Comparing methods with experiment: lattice thermal conductivity at 300 K

Mg3Sb2 (P-3m1). In the lab it is 2.08 W/(m K) (thermal conductivity, 295 K) and 1.4 W/(m K) (thermal conductivity, 300 K, lattice part, undoped p-type, approximate). Calculations give 1.36 W/(m K) with Boltzmann equation in PET-MAD, on a structure that the potential relaxed and DFT didn't, by the Boltzmann equation in a learned potential.

antifluorite Mg2Ge. Experiment gives 6.6 W/(m K) (thermal conductivity, 300 K) and 0.0628 W/(cm K), or 6.28 W/(m K) (thermal conductivity). Calculations give 9.5 W/(m K) with Boltzmann equation in the hybrid HSE06, by the Boltzmann equation in HSE06, 10.44 W/(m K) with Boltzmann equation in r²SCAN+rVV10, 9.49 W/(m K) with Boltzmann equation in the hybrid HSE06, 48.4 W/(m K) with Slack's formula on r²SCAN's elastic constants, 10.12 W/(m K) with Boltzmann equation in r²SCAN and 10 W/(m K) with DFT-r2SCAN.

stannite Cu2HgSnTe4. Measurements give 1.1 W/(m K) (thermal conductivity, 295 K, less the electrons' part, lattice part). Calculations give 2.168 W/(m K) with PET-OMAD-S (machine-learned potential) and 2.5 W/(m K) with r²SCAN+rVV10.

xenotime YPO4. Experiment gives 12.02 W/(m K) (thermal conductivity, polycrystal, 98% dense, 293 K, from thermal diffusivity and specific heat). Calculations give 17.2 W/(m K) with Boltzmann equation in r²SCAN, 15.27 W/(m K) with PET-OMAD-S (machine-learned potential), 16.43 W/(m K) with Boltzmann equation in PET-MAD, on a structure that the potential relaxed and DFT didn't, by the Boltzmann equation in a learned potential, 17 W/(m K) with DFT-r2SCAN, 7 W/(m K) with Slack's formula on r²SCAN's elastic constants and 15.72 W/(m K) with DFT-PBEsol.

NdPO4 (P21/c). In the lab it is 3.05 W/(m K) (thermal conductivity, polycrystal, 298 K, from thermal diffusivity). Calculations give 3.7 W/(m K) with DFT-r2SCAN.

CuInTe2 (I-42d). Measurements give 5.9 W/(m K) (thermal conductivity, 300 K, less the electrons' part, lattice part), 4.9 W/(m K) (thermal conductivity, chalcopyrite, 300 K) and 4.4 W/(m K) (thermal conductivity, polycrystal, 98% dense, 300 K, absolute steady-state method). Calculations give 8.384 W/(m K) with DFT-PBEsol, 6.036 W/(m K) with PET-OMat-S (machine-learned potential), 8.6 W/(m K) with Boltzmann equation in PET-MAD, on a structure that the potential relaxed and DFT didn't, by the Boltzmann equation in a learned potential, 6.628 W/(m K) with PET-OMAD-S (machine-learned potential), 6.85 W/(m K) with Boltzmann equation in the hybrid HSE06, by the Boltzmann equation in HSE06, 7.9 W/(m K) with r²SCAN+rVV10, 7.796 W/(m K) with DFT-r2SCAN and 6.9 W/(m K) with Boltzmann equation in the hybrid HSE06.

wurtzite CdSe (P63mc). In the lab it is 6.2 W/(m K) (thermal conductivity, wurtzite, single crystal), 9 W/(m K) (thermal conductivity, 300 K, approximate) and 0.063 W/(cm K), or 6.3 W/(m K) (thermal conductivity, 300 K). Calculations give 5.3 W/(m K) with r²SCAN+rVV10, 6.675 W/(m K) with PET-MAD-S 1.6+D3(BJ) (machine-learned potential), 6.084 W/(m K) with PET-OMAD-S+D3(BJ) (machine-learned potential), 7.361 W/(m K) with PET-MAD-S 1.6 (machine-learned potential), 8.212 W/(m K) with DFT-r2SCAN, 7.599 W/(m K) with DFT-PBEsol, 5.28 W/(m K) with Boltzmann equation in r²SCAN+rVV10 and 7.801 W/(m K) with PET-OMAD-S (machine-learned potential).

Ti2AlN MAX phase. Experiment gives 31 W/(m K) (thermal conductivity, 298 K, lattice part, RRR 8.5), 60 W/(m K) (thermal conductivity, 211 MAX phase, 298 K, sample a), 11 W/(m K) (thermal conductivity, 211 MAX phase, 298 K, lattice part) and 34 W/(m K) (thermal conductivity, 211 MAX phase, 298 K, sample b). Calculations give 39 W/(m K) with DFT-r2SCAN.